Simulation summary

Compound  Space group  experimental value  Theory  Debye temperature from elastic wave velocities [K]
ordered ZnSi$_{0.5}$Ge$_{0.5}$P$_{2}$  I$\bar{4}$, no. 82  -  HSE06  470.4
TaNbRu  Fmm2, no. 42  -  PBEsol  302.4
FeAg$_{6}$Cu$_{2}$  Fmmm, no. 69  -  MACE-MPA-0 (machine-learned potential)  243.6
Pt4Cu5Al  P-1  -  PBEsol  307.3
Pt$_{2}$Cu$_{5}$  C2/c, no. 15  -  PBEsol  299.0
Ba$_{3}$Cu$_{2}$O$_{5}$  Immm, no. 71  -  PBEsol  355.2
Ta$_{2}$CoRu$_{3}$  R$\bar{3}$m, no. 166  -  PET-OMat-S (machine-learned potential)  347.7
LaCu$_{2}$Si$_{2}$  Fmmm, no. 69  LaCu2Si2 (I4/mmm): Debye temperature 410 K (polycrystal, calorimetric, low-temperature specific heat by thermal relaxation)  HSE06  445.9